Task: estimate the PET-OMAD-S (machine-learned potential) result for Cs2Te5 in C2/m, No. 12.
Answer: E_form -0.57 eV/atom

Q: What does PET-OMat-S+D3(BJ) (machine-learned potential) give for Rb2TiCl4Br2 in I4/mmm, No. 139 (biaxial ε∥ = +0.8%, (001) plane)?
A: The mean atomic volume is 29.1 Å3/atom.

Q: What does LAK give for Ca2HfZrSb2P2 in P2/m, No. 10?
A: The DOS near EF (about ±0.4 eV) is 0.145 states/eV per atom.

Q: What does PET-OMAD-S (machine-learned potential) give for Sc2Te2S in C2/c?
A: The mean atomic volume is 25.1 Å3/atom.

Q: What does r2SCAN give for SrRhO6I in P312, No. 149 (remark: without LO-TO splitting)?
A: The ω_max(Γ) is 671 cm-1.

Q: What does r2SCAN+rVV10 give for MgCdZnTe3 in R3m, No. 160?
A: The effective mass of electrons is 0.14 m_0.

Q: What does r2SCAN give for perovskite Ti3AlC (biaxial ε∥ = -1.2%, (001) plane)?
A: The crystallographic density Dx is 4.270 g/cm^3, the average distance from each atom to its closest neighbor is 2.236 Å, the minimum first-shell distance around C is 2.059 Å, the longest C–X distance (X = first-shell neighbor) is 2.095 Å and the out-of-plane strain ε⊥ for the (001) orientation is 0.536 %.

Q: What does PBEsol give for Ga2AsSb in P-4m2, No. 115 (biaxial ε∥ = +1.5%, (001) plane)?
A: The strain energy is 3.093 meV per atom and the mean in-plane stress σ∥ (positive = tensile) is 1.288 GPa.

Task: estimate the HSE06 result for MgZnZrTiN4 in P2/m, No. 10.
Answer: crystallographic density Dx 5.616 g/cm^3, average distance from each atom to its closest neighbor 2.140 Å, unit cell dimension a 5.309 Å, lattice parameter b 3.118 Å, cell parameter along the c axis 5.392 Å and conventional unit cell angle β 109.4 °

Q: What does PBEsol give for MnSi in Pm-3m?
A: The mean atomic volume is 10.6 Å3/atom.
Experimentally, MnSi (P213) has a volume of 11.82 Å³/atom (diffraction).

Q: What does SCAN+rVV10 give for LaIn2SbTe6 in Pm (remark: doubtful)?
A: The directionally averaged hole effective mass (harmonic mean) is 0.505 m_0.

Q: What does PET-OMAD-S (machine-learned potential) give for HfNbC in R3m, No. 160?
A: The minimum optical phonon frequency ω_min at the Γ point (imaginary modes negative) is 154.8 cm-1.

Q: What does BEEF-vdW give for Au4Cu in I4/mmm, No. 139?
A: The DOS near EF (about ±0.2 eV) is 0.284 states/eV per atom.

Q: What does PBEsol+U give for chalcopyrite copper aluminium ditelluride?
A: The mean clamped-ion dielectric constant is 8.991 and the isotropically averaged refractive index n(λ → ∞) is 2.998.
When it is measured, the refractive index is 3.3 (chalcopyrite).

Task: estimate the vdW-DF-C09 result for MoWOF8 in Cm, No. 8.
Answer: mean atomic volume 14.8 Å3/atom

Task: estimate the LDA result for Co5Al4Si in P4/mmm, No. 123 (remark: doubtful: it includes the strain energy of another functional's geometry).
Answer: E_form -0.61 eV/atom